DFT results

When a neutral O vacancy (site 10 of 14) in α-Y2Si2O7 [P-1] (44-atom cell) is calculated with r2SCAN+rVV10, the theoretical largest eigenvalue gap in the neighborhood of the Fermi level is 3.986 eV and the theoretical energy gap between occupied and unoccupied states is 3.986 eV. When neutral gallium on the aluminum site (GaAl) (site 4 of 4) in Ga<sub>4</sub>Al<sub>4</sub>AsSb<sub>7</sub> [P1] (supercell size: 32 atoms) is calculated with HSE06 hybrid DFT, the theoretical largest eigenvalue gap in the neighborhood of the Fermi level is 0.961 eV and the theoretical energy gap between occupied and unoccupied states is 0.961 eV. Measurements on Sn2TiO4 (P42/mbc) find a band gap of 1.5 eV (powder, surface photovoltage spectroscopy). When Sn<sub>2</sub>TiO<sub>4</sub> [P4<sub>2</sub>/mbc] is calculated with DD-RSH-CAM, the theoretical largest eigenvalue gap in the neighborhood of the Fermi level is 2.080 eV and the theoretical energy gap between occupied and unoccupied states is 2.080 eV. We ran HSE06 hybrid DFT on the neutral selenium vacancy (VSe) in W<sub>3</sub>MoS<sub>6</sub>Se<sub>2</sub> [P-6m2] (supercell size: 36 atoms) and found that its theoretical largest eigenvalue gap in the neighborhood of the Fermi level is 0.679 eV and its theoretical energy gap between occupied and unoccupied states is 0.679 eV. Experimentally, undoped Ca2SnO4 (Pbam) has a band gap of 5.05 eV. We ran HISS on Cu substituting for Ca in Ca2SnO4 [Pbam] (1 in 8) and found that its theoretical largest eigenvalue gap in the neighborhood of the Fermi level is 4.834 eV, its theoretical energy gap between occupied and unoccupied states is 4.834 eV, its net magnetic moment of the simulation cell (spin only) is 1 Bohr magnetons and its maximum spin magnetic moment on a single atom is 0.780 Bohr magnetons. We ran HSE06 hybrid DFT on neutral gallium on the phosphorus site (GaP) (site 2 of 2) in InGa<sub>7</sub>P<sub>2</sub>As<sub>6</sub> [P1] (supercell size: 32 atoms) and found that its theoretical largest eigenvalue gap in the neighborhood of the Fermi level is 0.627 eV and its theoretical energy gap between occupied and unoccupied states is 0.000 eV. When Ba<sub>2</sub>LaTaO<sub>6</sub> [R-3] is calculated with HSE06 hybrid DFT, the theoretical largest eigenvalue gap in the neighborhood of the Fermi level is 5.189 eV and the theoretical energy gap between occupied and unoccupied states is 5.189 eV. In experiments on ZnTe (P63mc), the band gap is 2.3 eV (nanostructure, micro-photoluminescence of single nanowires at room temperature). We ran HSE06 hybrid DFT on Fe substituting for Zn in wurtzite ZnTe [P63mc] (12.5% Fe) and found that its theoretical largest eigenvalue gap in the neighborhood of the Fermi level is 1.824 eV, its theoretical energy gap between occupied and unoccupied states is 1.824 eV, its net magnetic moment of the simulation cell (spin only) is 4 Bohr magnetons and its maximum spin magnetic moment on a single atom is 3.532 Bohr magnetons. When an arsenic-on-oxygen substitution (AsO) (next to 1 Bi and 2 Mg) in MgBi<sub>2</sub>O<sub>4</sub> [C2/m] (on 1 of 16 sublattice sites) is calculated with r2SCAN+rVV10 (remark: doubtful), the theoretical largest eigenvalue gap in the neighborhood of the Fermi level is 0.511 eV. When undoped CdS (hexagonal, P63mc) is measured, the band gap is 2.42 eV. We ran HSE06 hybrid DFT on a mercury-on-cadmium substitution (HgCd) in wurtzite CdS [P6<sub>3</sub>mc] (on 1 of 18 sublattice sites) and found that its theoretical largest eigenvalue gap in the neighborhood of the Fermi level is 2.065 eV and its theoretical energy gap between occupied and unoccupied states is 2.065 eV. When a cadmium-on-indium substitution (CdIn) in MgAg<sub>2</sub>InF<sub>7</sub> [Imma] (on 1 of 4 sublattice sites) is calculated with DD-r2SCANH, the theoretical largest eigenvalue gap in the neighborhood of the Fermi level is 3.242 eV, the theoretical energy gap between occupied and unoccupied states is 2.291 eV, the net magnetic moment of the simulation cell (spin only) is 1 Bohr magnetons and the maximum spin magnetic moment on a single atom is 0.710 Bohr magnetons. When Al4PAsSb2 [P3m1] is calculated with HSE06 hybrid DFT, the theoretical largest eigenvalue gap in the neighborhood of the Fermi level is 1.066 eV and the theoretical energy gap between occupied and unoccupied states is 1.066 eV. Experiment gives undoped InGaZnO4 (phase not stated) a band gap of 3.4 eV. When neutral interstitial zinc (Zn<sub>i</sub>) in InGaZnO<sub>4</sub> [R3m] (supercell size: 28 atoms) is calculated with HSE06 hybrid DFT, the theoretical largest eigenvalue gap in the neighborhood of the Fermi level is 2.175 eV and the theoretical energy gap between occupied and unoccupied states is 0.254 eV. When P substituting for As in H2CuFe2As2O10 [P-1] (1 in 4) is calculated with r2SCAN+rVV10 (remark: not the ground state), the theoretical largest eigenvalue gap in the neighborhood of the Fermi level is 1.512 eV and the theoretical energy gap between occupied and unoccupied states is 1.512 eV. When an arsenic-on-phosphorus substitution (AsP) in CuPN<sub>2</sub> [I-42d] (on 1 of 10 sublattice sites) is calculated with r2SCAN meta-GGA, the theoretical largest eigenvalue gap in the neighborhood of the Fermi level is 2.019 eV and the theoretical energy gap between occupied and unoccupied states is 2.019 eV. When neutral platinum on the hafnium site (PtHf) in a sheet of HfPtSe<sub>2</sub>Te<sub>2</sub> (supercell size: 36 atoms) is calculated with HSE06 hybrid DFT, the theoretical largest eigenvalue gap in the neighborhood of the Fermi level is 0.847 eV and the theoretical energy gap between occupied and unoccupied states is 0.847 eV. We ran HSE06 hybrid DFT on a neutral Hg vacancy (site 1 of 4) in Hg8STe7 [Fmm2] (32-atom cell) and found that its theoretical largest eigenvalue gap in the neighborhood of the Fermi level is 0.212 eV and its theoretical energy gap between occupied and unoccupied states is 0.000 eV. We ran DFT-LDA on a neutral Ca interstitial in CaFeTeO6 [P312] (27-atom cell) (remark: doubtful) and found that its theoretical largest eigenvalue gap in the neighborhood of the Fermi level is 0.395 eV. We ran GGA-PBEsol on an yttrium-on-barium substitution (YBa) in Ba<sub>2</sub>GeO<sub>4</sub> [I4/mmm] (on 1 of 10 sublattice sites) and found that its theoretical largest eigenvalue gap in the neighborhood of the Fermi level is 2.127 eV and its theoretical energy gap between occupied and unoccupied states is 0.000 eV. When W<sub>2</sub>Mo<sub>2</sub>S<sub>5</sub>Te<sub>3</sub> [Pm] is calculated with r2SCAN0, the theoretical largest eigenvalue gap in the neighborhood of the Fermi level is 1.793 eV and the theoretical energy gap between occupied and unoccupied states is 1.793 eV. Experiment gives undoped KTa0.5Nb0.5O3 (alloy) a band gap of 3.6 eV. We ran mBEEF on a strontium-on-potassium substitution (SrK) in K<sub>2</sub>TaNbO<sub>6</sub> [Imm2] (on 1 of 8 sublattice sites) and found that its theoretical largest eigenvalue gap in the neighborhood of the Fermi level is 2.344 eV and its theoretical energy gap between occupied and unoccupied states is 0.000 eV. We ran HSE06 hybrid DFT on the neutral gadolinium vacancy (VGd) (site 3 of 4) in Ba<sub>3</sub>Gd<sub>4</sub>O<sub>9</sub> [R3] (supercell size: 32 atoms) and found that its theoretical largest eigenvalue gap in the neighborhood of the Fermi level is 3.561 eV, its net magnetic moment of the simulation cell (spin only) is 46 Bohr magnetons and its maximum spin magnetic moment on a single atom is 6.858 Bohr magnetons. When KHS [Pmc2<sub>1</sub>] is calculated with GGA-PBEsol, the theoretical largest eigenvalue gap in the neighborhood of the Fermi level is 3.008 eV and the theoretical energy gap between occupied and unoccupied states is 3.008 eV. In the lab, undoped Ga2O3 (α, corundum, R-3c) shows a band gap of 5.1 eV. We ran r2SCAN meta-GGA on a palladium-on-gallium substitution (PdGa) in α-Ga<sub>2</sub>O<sub>3</sub> [R-3c] (on 1 of 16 sublattice sites) (remark: doubtful) and found that its theoretical largest eigenvalue gap in the neighborhood of the Fermi level is 1.420 eV. We ran DD-RSH-CAM on MgIn2Po4 [I-4] and found that its theoretical largest eigenvalue gap in the neighborhood of the Fermi level is 0.993 eV and its theoretical energy gap between occupied and unoccupied states is 0.993 eV. As measured, undoped BaNb2O6 (C2221) has a band gap of 3.84 eV (powder, diffuse reflectance). We ran TPSSh on a germanium-on-oxygen substitution (GeO) (site 3 of 3) in BaNb<sub>2</sub>O<sub>6</sub> [Pbam] (x_Ge = 4.17%) and found that its theoretical largest eigenvalue gap in the neighborhood of the Fermi level is 2.036 eV and its theoretical energy gap between occupied and unoccupied states is 1.173 eV. When MgCd<sub>6</sub>S<sub>3</sub>Te<sub>4</sub> [R3m] is calculated with HISS, the theoretical largest eigenvalue gap in the neighborhood of the Fermi level is 1.244 eV and the theoretical energy gap between occupied and unoccupied states is 1.244 eV. When Re substituting for Mn in K2MnCl4Br2 [I4/mmm] (1 in 4) is calculated with GW (G0W0@r2SCAN) (remark: doubtful), the theoretical largest eigenvalue gap in the neighborhood of the Fermi level is 2.216 eV. We ran HSE06 hybrid DFT on a bromine-on-sulfur substitution (BrS) (site 2 of 2) in Pb<sub>4</sub>S<sub>3</sub>Te [Cmmm] (on 1 of 12 sublattice sites) and found that its theoretical largest eigenvalue gap in the neighborhood of the Fermi level is 0.699 eV and its theoretical energy gap between occupied and unoccupied states is 0.000 eV. We ran HSE06 hybrid DFT on the neutral germanium vacancy (VGe) (site 2 of 3) in SnGe<sub>3</sub>SeTe<sub>3</sub> [R3m] (supercell size: 32 atoms) and found that its theoretical largest eigenvalue gap in the neighborhood of the Fermi level is 0.526 eV and its theoretical energy gap between occupied and unoccupied states is 0.000 eV. When a lead-on-zinc substitution (PbZn) in ZnAl<sub>2</sub>O<sub>4</sub> spinel (on 1 of 4 sublattice sites) is calculated with HSEsol, the theoretical largest eigenvalue gap in the neighborhood of the Fermi level is 2.920 eV and the theoretical energy gap between occupied and unoccupied states is 2.920 eV. When CsK2ScP2O8 [P-3m1] is calculated with B3PW91, the theoretical largest eigenvalue gap in the neighborhood of the Fermi level is 6.372 eV and the theoretical energy gap between occupied and unoccupied states is 6.372 eV.